DFT results

| crystal | symmetry | system | measured | functional | remark | result |
|---|---|---|---|---|---|---|
| 8H-SiC | P63mc | started as P63mc (form 1) | a = 3.079, c = 20.147 Å (8H, 300 K); SiC (6H + 15R): density = 3.22 g/cm³ (ceramic, hot-pressed, Archimedes water immersion) | DFT-PBEsol | - | unit cell dimension a 3.085 angstrom; unit-cell parameter c 20.17 angstrom; ρ 3.204 g/cm3; ⟨dNN⟩ 1.889 angstrom; minimum distance from Si to any other atom 1.888 angstrom |
| TiNbCo4 | F-43m, #216 | +2.4% (111) biaxial strain | - | DFT-PBEsol | - | average DOS within approximately ±0.2 eV of the Fermi level 1.497 states/eV per atom; spin polarization ratio near the Fermi energy -12.42 %; maximum atom-resolved spin moment 0.537 Bohr magnetons; avg. in-plane stress (+ = tension) 10.01 GPa |
| Na2MoO4 | Fd-3m, #227 | - | - | DFT-PBE | - | hole effective mass mh* harmonically averaged over directions 4.275 m_0 |
| GaSe | P63/mmc, #194 | - | GaSe (phase not stated): formation enthalpy = -146.4 kJ/mol (298 K) | PBE+D3(BJ) | - | ΔHf -0.41 eV/atom |
| CrPtS4 | P2/m, #10 | +1.5% [001] uniaxial strain | - | rev-vdW-DF2 | - | calculated E_gap 0.00 eV |
| CdO | P4/nmm | on the lattice of SnO | - | rev-vdW-DF2 | - | ⟨dNN⟩ 2.185 angstrom; average of the 4 shortest interatomic distances from the Cd site 2.185 angstrom |
| Zr4MgGeC2 | P-6m2, #187 | - | - | DFT-PBE | - | average DOS within approximately ±0.2 eV of the Fermi level 0.578 states/eV per atom |
| Ga2AlAs2P | I-4m2, #119 | - | - | DFT-PBE | - | calculated E_gap 1.08 eV |
| LaPb2TaO6 | C2/m, #12 | - | - | DFT (r2SCAN) | - | calculated E_gap 2.32 eV |
| Cd2Hg2ZnTe5 | R3m, #160 | +0.75% (0001) biaxial strain | - | DFT-PBE | - | cell volume per atom 35.5 Å³ per atom |
| LuGaO3 | P63/mmc | -3.6% uniaxial strain along [1-100] | - | PBE0@PBE | - | calculated smallest direct gap 5.582 eV |
| Ge2SSe | Pmn21 | -1.2% biaxial strain in the (010) plane | - | rev-vdW-DF2 | doubtful | hole effective mass mh* harmonically averaged over directions 0.259 m_0 |
| FeNiB2 | Amm2, #38 | -0.5% (001) biaxial strain | - | DFT-PBEsol | - | net spin moment 0.23 μ_B/atom |
| WMoSe6 | P4mm, #99 | - | - | PET-OMAD-S (machine-learned potential) | - | cell volume per atom 32.1 Å³ per atom |
| BaSrZr2O6 | P4/mmm, #123 | applied [100]–[001] shear of +3.6% | - | rigid-ion Morse (force field) | - | ΔE vs. the undeformed cell 4.479 meV/atom; stress in shear 2.737 GPa |
| WZ InAs | - | - | InAs (F-43m): volume = 27.79 Å³/atom (diffraction) | DFT (LDA) | - | cell volume per atom 27.8 Å³ per atom |
| Sr2BN2Cl | R-3m, #166 | - | - | PET-OMAD-S (machine-learned potential) | without LO-TO splitting | highest optical phonon frequency at Γ 1728 cm⁻¹ |
| Ga3AlP4 | Amm2, #38 | at a pressure of 4.5 GPa | - | rSCAN | - | calculated smallest direct gap 1.880 eV |
| InGa2AlSb4 | R3m, #160 | +3% biaxial (0001) strain at constant perpendicular cell length | - | DFT-PBEsol | - | ΔE vs. the undeformed cell 18.36 meV/atom; avg. in-plane stress (+ = tension) 3.066 GPa |
| GeSnO4 | P21, #4 | - | - | DFT-PBE | - | ΔHf -1.45 eV/atom |
| PbTaCSn | R3m | - | - | PET-OMAD-S (machine-learned potential) | doubtful: it includes the strain energy of another functional's geometry | ΔHf 0.47 eV/atom |
| Tl2ClBr | R-3m, #166 | - | - | MS2 | - | cell volume per atom 34.5 Å³ per atom |
| SnGeHf2O6 | - | nanosheet, in-plane εxx = εyy = +1% | - | DFT (r2SCAN) | - | electron band mass 1.11 m_0 |
| ScRh3Co3P4 | Pm, #6 | -3.6% strain along [010], no Poisson relaxation | - | DFT-PBEsol | - | average DOS within approximately ±0.4 eV of the Fermi level 0.573 states/eV per atom; tension-positive uniaxial stress -13.53 GPa |